Simulation summary

Formula; Space group; System; measured; Method; Average volume per atom [Å³/atom]
BiBa₂SbS₆; C2/m, #12; +3% uniaxial strain along [100]; -; PBE; 27.9
Pb₄MgSe₃Te₂; Cm, #8; -; -; PBE; 30.6
TaNbAsP; Imm2; at 10 GPa; -; PBE; 16.0
ZnMg₃O₄; R3̄m, #166; +1% uniaxial strain along [11-20]; -; PBE+D3(BJ); 9.5
Cu₂CaBaO₄; Amm2, #38; -; -; WC; 14.4
Zr₂HfN₃; Cm, #8; +2.4% uniaxial strain along [001]; -; PBEsol; 11.8
Sb₄NCl; P3m1, #156; -; -; optB88-vdW; 26.0
thallium(I) tellurite; C2/m, #12; -; Tl2TeO3 (Pban): volume 20.07 Å³/atom (diffraction); SevenNet-l3i5 (machine-learned potential); 23.2
MnTiSr₂O₆; Fm3̄m, #225; -; -; LDA; 10.9
NiCoMn₂; Pmmm, #47; at 12 GPa; -; PET-OMat-S (machine-learned potential); 10.1
chalcopyrite BeSiN2; I-42d; -; BeSiN2 (Pna21): volume 8.36 Å³/atom (diffraction); PBE; 8.5
Au4InSb; F-43m; at 6 GPa; -; PBEsol; 19.3
MnFePt6; P4/mmm; -; -; PBEsol; 14.4
AlAg; Pmmn, #59; -; AlAg (R-3m): volume 17.18 Å³/atom (diffraction); PBEsol; 16.1
CuCl2; P4/mmm; -; CuCl2 (C2/m): volume 21.92 Å³/atom (diffraction); PBE+D3(BJ); 25.0
LuCu4Al8; I4/mmm; -; -; PET-MAD-S 1.6 (machine-learned potential); 14.7
MoTaC₂; P3̄m1, #164; -; -; PET-OMAD-S (machine-learned potential); 10.8
WTi; Cmmm, #65; +2% biaxial strain in the (010) plane; -; PET-OMAD-S (machine-learned potential); 15.9
Al₄Cu₃Ti₇; P4mm, #99; -3% biaxial strain in the (001) plane; -; EAM (force field); 16.0
W2Si3C5; R3m; -1% uniaxial strain along [0001]; -; PET-OMAD-S (machine-learned potential); 11.2
CuBa₂Se₃; P6̄, #174; -; -; r2SCAN; 39.4
FePtNi2; Pmmm; -; -; PBE; 12.5
ZnAuAlO4; R3m; at 8 GPa; -; LDA; 10.6
Ti3Co3Ge2Si; P-6; +1% biaxial strain in the (0001) plane; -; r2SCAN; 13.4